Computed values

| Compound | Space group | Case | Functional | Remark | Result | measured |
|---|---|---|---|---|---|---|
| iron thioaluminate | Fd-3m, #227 | - | r²SCAN | - | theoretical band gap 0.6 eV | - |
| BaSrRu2Si2 | P4mm, #99 | - | r2SCAN+rVV10 | - | net moment 0.0 μB/atom | - |
| chalcopyrite copper aluminium diselenide | - | - | r²SCAN | - | hole polaron mass 0.91 m_e | - |
| Sr3Mn4Ge4 | I-43m, #217 | - | r2SCAN + spin-orbit coupling | - | magnetic anisotropy constant -0.60 MJ/m³; magnetic anisotropy energy -0.23 meV per magnetic atom | - |
| Li5ReO6 | C2/m | W on Re's site, in the growth that favours it most | r2SCAN with HSE06 band edges | - | formation energy with Fermi level at valence band top (charge +3) -1.59 eV; formation energy with Fermi level at valence band top (charge 0) 1.33 eV; formation energy with Fermi level at valence band top (charge -1) 2.51 eV | - |
| Ag2In2GeO6 | C2/m, #12 | - | r²SCAN | - | rms displacement along one axis at 298 K (Ag) 0.127 Å; rms displacement along one axis at 298 K (In) 0.082 Å; rms displacement along one axis at 298 K (Ge) 0.070 Å; rms displacement along one axis at 298 K (O) 0.083 Å | - |
| melt-quenched amorphous Sb33Se67 | - | - | r2SCAN+rVV10 | this method failed its lab check; its conductivities tend to be low | Allen-Feldman thermal conductivity at 300 K 0.153 W/(m K); thermal diffusivity at 300 K 0.118 mm²/s | - |
| I-42d ZnCN2(100) on Ibam SiS2(110) | - | - | r2SCAN+rVV10 | - | interface dipole 0.79 eV | - |
| Si2N2O | Cmc21 | C on N's site next to O on N's site | r²SCAN | - | binding energy (positive if they attract) (C_N(0) + O_N(+1) → C_N–O_N(+1)) 0.12 eV; binding energy (positive if they attract) (C_N(-1) + O_N(-1) → C_N–O_N(-2)) -0.34 eV | - |
| zirconium diselenide | P63mc, #186 | at 300 K | r2SCAN+rVV10 | - | four phonon percent of heat carrying phonons scattering 7; tunnelling percent of conductivity 1 | - |
| Y6Ir2AuTe3 | C2/m, #12 | 197Au Mössbauer spectrum | r2SCAN+rVV10 | - | quadrupole splitting (Au) 2.37 mm/s; field gradient Vzz (Au) 22.3 ×10²¹ V/m²; field gradient's asymmetry (Au) 0.08 | - |
| α-silicon nitride | P31c, #159 | Si self-interstitial (Si_i) | r2SCAN with HSE06 band edges | - | transition level below conduction band (+1/0) 2.50 eV | - |
| Ba2ZnO3 | C2/c, #15 | Ba antisite on the Zn site (Ba_Zn), in the growth that favours it most | r2SCAN with HSE06 band edges | further charges may be stable | formation energy with Fermi level in mid gap 2.35 eV | - |
| Hf2Au3 | P4/nmm | - | r²SCAN | - | electrons outside the atoms per formula unit 0.03 | - |
| BiB2O4F | P32 | Bi vacancy | DD-RSH-CAM | - | transition level above valence band (+1/0) 2.80 eV | - |
| mackinawite (ferrous sulfide) | - | - | HSE | - | theoretical band gap 2.0 eV | FeS (hexagonal troilite, P-62c): band gap = 0.04 eV |